First-principles data

We ran r2SCAN meta-GGA on manganese(II) telluride [Fm-3m] and found that its volume is 25 Å^3/atom. When MnTe (P63/mmc) is measured, the volume is 24.89 Å³/atom (diffraction).

When NaLaPb2O6 [I-42m] is calculated with DFT (PBEsol), the calculated electronic band gap is 0.1 eV.

We ran AM05 on Cr3Si-type Nb3Sb (-2.4% biaxial strain in the (001) plane) (remark: doubtful) and found that its DOS near EF (about ±0.2 eV) is 0.448 states/eV per atom.

When PtBi2 [P-3m1] (started as P-3m1) is calculated with rSCAN (remark: doubtful: it includes the strain energy of another functional's geometry), the relative energy vs. the Pa-3 polymorph is 32.98 meV atom⁻¹.

We ran r2SCAN+rVV10 on a free-standing 2D crystal of GeBiSbTe4 and found that its calculated electronic band gap is 0.5 eV.

When GeSb2Se4 [I-4m2] is calculated with LAK, the formation energy from the elements is 0.0 eV per atom.

We ran DFT (PBE) on HfZr2TiO8 [Pmm2] (remark: doubtful) and found that its mh* (harmonic average over directions) is 1.245 m0.

When MgZn2O3 [C2/m] (C2/m order with 44% unlike pairs) is calculated with MACE-MPA-0 (machine-learned potential), the volume is 10 Å^3/atom.

We ran PBE0 on Ge2Si [P3m1] and found that its calculated direct gap Eg,dir is 1.517 eV.

When marcasite-type nickel diarsenide (+1.6% biaxial strain in the (001) plane, other dimensions held) is calculated with WC, the DOS near EF (about ±0.2 eV) is 0.423 states/eV per atom, the total energy per atom referenced to zero strain is 7.423 meV atom⁻¹ and the mean in-plane normal stress in the tension-positive convention is 4.306 GPa.

We ran MACE-MPA-0 (machine-learned potential) on WTi3O8 [Cm] and found that its volume is 12 Å^3/atom.

We ran DFT (PBEsol) on Ge4S2SeTe [C2/m] and found that its formation energy from the elements is -0.2 eV per atom.

When GaAlAs2 [P-4m2] is calculated with HSE06 hybrid DFT, the calculated direct gap Eg,dir is 1.992 eV.

When Sr2SiCO6 [R32] (+3% biaxial strain in the (0001) plane) is calculated with GLLB-SC, the calculated direct gap Eg,dir is 6.902 eV.

We ran DFT (PBEsol) on Ga3Al5As8 [P3m1] (+2.4% biaxial strain in the (11-20) plane) and found that its mh* (harmonic average over directions) is 0.143 m0.

When Fe5Co2 [C2/m] is calculated with DFT (PBEsol), the total magnetic moment per atom is 2.3 μB/atom.